intermetallic PtCo3Ni (R3m), +0.75% strain applied along the [010] axis / HSEsol / magnetization M 1.43 Bohr magnetons per atom
VO2(R), parallel spin configuration / PBEsol+SOC / magnetization M 0.33 Bohr magnetons per atom
chromium hafnium fluoride (CrHfF6) (I4/mmm), ferromagnetic / SCAN+rVV10 / magnetization M 0.50 Bohr magnetons per atom
intermetallic Ru4IrCo (P3m1), -0.8% strain applied along the [11-20] axis / DFT (PBEsol) / magnetization M 0.20 Bohr magnetons per atom
C15 ZrFe2 (Fd-3m) / BLYP / magnetization M 1.06 Bohr magnetons per atom [measured: saturation moment per atom 1.153 μB (single crystal, 4.2 K, saturation magnetization)]
SrAg2IrF8 (P2/m), on the lattice of BaAg2IrF8 / optPBE-vdW / magnetization M 0.08 Bohr magnetons per atom
Ir12Co2Ni (I4/m) / MS0 / magnetization M 0.37 Bohr magnetons per atom
LaCe2SnO (P4/mmm) / hybrid DFT (HSE06) / magnetization M 0.55 Bohr magnetons per atom
MnPb4 (Fmmm), on the lattice of MnSn4 / DFT (PBEsol) / magnetization M 0.00 Bohr magnetons per atom
intermetallic Hf2Co3Ni4 (C2/m), -2.4% (010) biaxial strain / DFT (r2SCAN) / magnetization M 0.47 Bohr magnetons per atom
intermetallic FeMnCo2Pt8 (P-31m), lattice fixed to that of FeMnCo2Ni8 / HISS / magnetization M 1.11 Bohr magnetons per atom
tungsten vanadium oxide (WV3O8) (Cmmm), +1% (001) biaxial strain / DFT (r2SCAN) / magnetization M 0.42 Bohr magnetons per atom
Ti2MnPt2CuSn2 (P-4m2) / rev-vdW-DF2 / magnetization M 0.20 Bohr magnetons per atom
CaRuO4 (I41/amd) / DFT (PBEsol) / magnetization M 0.00 Bohr magnetons per atom
intermetallic TiFeIrZn (F-43m), parallel spin configuration / hybrid DFT (HSE06) / magnetization M 0.44 Bohr magnetons per atom
BaEuCu2Se2F2 (P4mm), (001) biaxial strain, ε_∥ = +2%, ε_⊥ = 0 / DFT (r2SCAN) / magnetization M 0.88 Bohr magnetons per atom
barium gold vanadium selenide (BaAu2VSe4) (I222), ↑↓↑↓ spin stacking of (001) planes / hybrid DFT (HSE06) / magnetization M 0.00 Bohr magnetons per atom
hafnium tungsten vanadium telluride (HfWVTe6) (P3m1) / MN15-L / magnetization M 0.16 Bohr magnetons per atom
titanium cobalt phosphide (TiCo2P2) (I4/mmm), lattice fixed to that of ZrCo2P2 / optPBE-vdW / magnetization M 0.22 Bohr magnetons per atom
intermetallic LaFeIrGa2 (I-4m2), lattice fixed to that of LaFeIrSi2 / MS-PBEl / magnetization M 0.31 Bohr magnetons per atom
MnSnS4 (P2/m), spins alternating (010) planes / rev-vdW-DF2 / magnetization M 0.00 Bohr magnetons per atom
MgCuZn2O4 (I-42m) / TM / magnetization M 0.12 Bohr magnetons per atom
ScFe6Ge4 (R-3m), spins 120° order / DFT (r2SCAN) / magnetization M 0.00 Bohr magnetons per atom
Sb2RuFeO6 (Cm), -1.5% uniaxial strain along [100] / DFT (PBEsol) / magnetization M 0.45 Bohr magnetons per atom